Computed values

Task: estimate the r2SCAN result for Th2YC [P-3m1, No. 164].
Answer: formation energy -0.2 eV/atom

Task: estimate the r2SCAN+rVV10, for the best-conducting or the mean polarisation result for BiHg2Ba [Fm-3m, No. 225] (remark: above a zero of ε1 at 1.02 eV that is too damped to count).
Answer: energy of the lowest plasmon for the best-conducting or the mean polarisation 7.11 eV

Task: estimate the G0W0 with spin-orbit coupling result for lanthanum oxytelluride [I4/mmm, No. 139].
Answer: computed band gap 3.2 eV

Q: What does G0W0@r2SCAN (with r2SCAN's spin-orbit coupling added) give for GeSiHI [P3m1, No. 156]?
A: The computed least direct gap by G0W0 with spin-orbit coupling is 1.89 eV and the computed excess of the least direct gap over the band gap by G0W0 with spin-orbit coupling is 0.00 eV.

Q: What does r2SCAN give for Ni3ZnGaGe [P-6m2] (no spin)?
A: The density is 7.68 g/cm³, the cohesive energy is 3.95 eV/atom and the states at Fermi level is 0.50 per eV per atom.

Q: What does r2SCAN give for RhPdBe2 [P4/mmm]?
A: The resistivity at 300 K of a square wire 8 nm wide in r2SCAN is 18.0 μΩ cm.

As measured, MgF2 (rutile, P42/mnm) has an electronic permittivity of 1.9.
Q: What does r2SCAN give for MgF2 [I41/amd]?
A: The electronic permittivity is 1.86, the lowest optical vibration is 152 cm⁻¹, the highest vibration at Γ, with the longitudinal shift is 632 cm⁻¹ and the polar coupling factor 1/ε∞ − 1/ε0 is 0.308.

Experiment gives TiSi2 (Fddd) a bulk modulus of 148.9 GPa (single crystal, Hill average of Nakamura's measured elastic constants).
Task: estimate the PBEsol, Reuss's bound at 300 K result for C40 titanium disilicide.
Answer: Reuss bulk modulus at 300 K by PBEsol 147 GPa